{"compound": "AgSr4As", "space_group": "No. 10", "method": "rVV10", "remark": "without LO-TO splitting", "highest zone-center phonon frequency [cm⁻¹]": 144}
{"compound": "Cs2TaNbO6", "space_group": "R3m", "method": "DFT (PBEsol)", "remark": "without LO-TO splitting", "highest zone-center phonon frequency [cm⁻¹]": 824}
{"compound": "tin monoxide (SnO)", "space_group": "No. 31", "method": "rVV10", "remark": "without LO-TO splitting", "highest zone-center phonon frequency [cm⁻¹]": 460}
{"compound": "ordered Sn1.5Si1.5Pb", "space_group": "No. 156", "system": "+1% (10-10) biaxial strain, out-of-plane dimension fixed", "method": "PET-MAD-S 1.6+D3(BJ) (machine-learned potential)", "remark": "without LO-TO splitting", "highest zone-center phonon frequency [cm⁻¹]": 324}
{"compound": "ScZrZn2", "space_group": "Fm-3m", "method": "HSE06 hybrid DFT", "remark": "without LO-TO splitting", "highest zone-center phonon frequency [cm⁻¹]": 231}
{"compound": "gamma-magnesium orthogermanate", "system": "under 9 GPa pressure", "method": "DFT (PBEsol)", "remark": "without LO-TO splitting", "highest zone-center phonon frequency [cm⁻¹]": 792, "observed": "Mg2GeO4 (Fd-3m) at ambient pressure: highest zone-centre phonon 777 cm⁻¹ (powder, Raman)"}
{"compound": "Cr2Ga", "space_group": "I4/mmm", "method": "GAM", "remark": "without LO-TO splitting", "highest zone-center phonon frequency [cm⁻¹]": 363}
{"compound": "AlCa3N3", "space_group": "No. 123", "system": "uniaxial strain ∥ [001]: +2%, transverse dimensions constant", "method": "DFT (PBEsol)", "remark": "without LO-TO splitting", "highest zone-center phonon frequency [cm⁻¹]": 936}
{"compound": "In4Au2Ni", "space_group": "No. 166", "method": "HSE06 hybrid DFT", "remark": "without LO-TO splitting", "highest zone-center phonon frequency [cm⁻¹]": 219}
{"compound": "NaBaAs", "space_group": "F-43m", "method": "vdW-DF-C09", "remark": "without LO-TO splitting", "highest zone-center phonon frequency [cm⁻¹]": 151}
{"compound": "Pb7Ge4Si", "space_group": "P3m1", "method": "PET-OMat-S (machine-learned potential)", "remark": "without LO-TO splitting", "highest zone-center phonon frequency [cm⁻¹]": 294}
{"compound": "Al4GaN2P3", "space_group": "No. 119", "method": "PET-OMat-S (machine-learned potential)", "remark": "without LO-TO splitting", "highest zone-center phonon frequency [cm⁻¹]": 577}